Calculated properties

We ran DFT (LDA) on Cu_{Mo} (q = 0) (next to 8 Al and 2 Cu) in Al₈CuMo₂Ni (P4/mmm, No. 123) (24-atom cell) and found that its density of states within about 0.4 eV of the Fermi energy is 0.346 states/eV per atom.

When a 2D sheet of Br₄Cd₃Cl₂ (P1̄, No. 2) (2 layers) is calculated with LDA (VWN), the theoretical VBM–CBM gap is 2.96 eV.

When Cl₆MnNi₂ (C2/m, No. 12) is calculated with rev-vdW-DF2, the mean atomic volume is 20.4 Å³ per atom.

When hexagonal close-packed magnesium metal (0001) (20.6 Å film) is calculated with DFT-PBEsol, the mean nearest-neighbour distance is 3.164 Å, the film thickness t from the outermost nuclear positions is 18.06 Å and the shortest interatomic distance is 3.158 Å.

We ran DFT-PBEsol on Cu₆Ga₂In₃O₁₂Sc (P3̄1m, No. 162) and found that its theoretical VBM–CBM gap is 0.63 eV.

When FeLa₂O₂S₂ (010) (C2/m, No. 12) (5.8 Å film) is calculated with PET-OMat-S (machine-learned potential), the surface energy γ is 0.93 J m⁻².

When Al₅AuCu₄ (010) (Cm, No. 8) (4.1 Å film) is calculated with DFT-r2SCAN, the mean nearest-neighbour distance is 2.502 Å, the film thickness t from the outermost nuclear positions is 2.434 Å and the shortest interatomic distance is 2.463 Å.

We ran DFT-PBE on the (110) surface of rock-salt MgSe (Fm-3m) (9.7 Å film) and found that its ionization potential is 4.82 eV.

When antifluorite lithium sulphide is calculated with DFT-PBE, the ε∞ (isotropic average) is 3.851, the static refractive index n(0) averaged over directions is 1.962 and the refractive index difference ne − no is 0.000.

Measurements on undoped Bi2GeTe4 (R-3m) find a band gap of 0.2 eV. We ran rev-vdW-DF2 on Bi_{Ge} (q = 0) in Bi₂GeTe₄ (R3̄m, No. 166) (28-atom cell) and found that its theoretical width of the largest electronic gap close to EF is 0.352 eV and its theoretical occupied-unoccupied gap is 0.000 eV.

We ran DFT-PBEsol on AlAsW (110) (I4mm, No. 107) (4.6 Å film) and found that its mean nearest-neighbour distance is 2.551 Å, its film thickness t from the outermost nuclear positions is 2.975 Å and its shortest interatomic distance is 2.523 Å.

When a 2D sheet of PtS₂SnTe₂ is calculated with DFT-PBEsol, the lattice constant a is 3.711 Å, the unit-cell parameter b is 6.546 Å, the mean nearest-neighbour distance is 2.534 Å, the vertical height h between the lowest and highest atoms is 3.589 Å and the mean nearest-neighbour (NN) distance of tellurium for a coordination number of 3 is 2.815 Å.

We ran DFT (LDA) on AlN₄Sc₂Y (112̄0) (R3m, No. 160) (4.8 Å film) (remark: doubtful: it includes the strain energy of another functional's geometry) and found that its surface energy γ is 2.62 J m⁻².

When O_{N} (next to 3 In and 3 Sc) in In₂N₄ScY (R3̄m, No. 166) (1 in 16) is calculated with DFT-PBE, the lattice constant a is 3.361 Å, the length of lattice vector c is 32.18 Å, the mean dopant-site bond length (CN = 6) is 2.393 Å and the relative change in mean atomic volume is 0.429 %.

We ran DFT-PBE on GeO₄V (010) (Cmmm, No. 65) (12.9 Å film) and found that its magnetization M is 0.17 μB/atom.

When CdSeO4 (Pmn21) is calculated with DFT-PBE, the mean atomic volume is 14.5 Å³ per atom.